First-principles data

## ZnSnF6 (zinc hexafluorostannate) (#225)
PET-MAD-S 1.6 (machine-learned potential) results
remark: without LO-TO splitting
highest phonon wavenumber at q = 0 (without LO–TO splitting): 652 cm⁻¹

## Mg5S4Te (I-4m2), +1.5% biaxial strain in the (001) plane
HSE06 results
remark: without LO-TO splitting
highest phonon wavenumber at q = 0 (without LO–TO splitting): 379 cm⁻¹

## hexagonal molybdenum monophosphide, strained +2.4% in shear between [11-20] and [0001]
r2SCAN results
remark: without LO-TO splitting
highest phonon wavenumber at q = 0 (without LO–TO splitting): 426 cm⁻¹
experiment: unstrained MoP (P-6m2): highest zone-centre phonon = 409 cm⁻¹ (single crystal, Raman at room temperature)

## GaTaO4 (gallium orthotantalate) (#216)
HSE06 results
remark: without LO-TO splitting
highest phonon wavenumber at q = 0 (without LO–TO splitting): 1069 cm⁻¹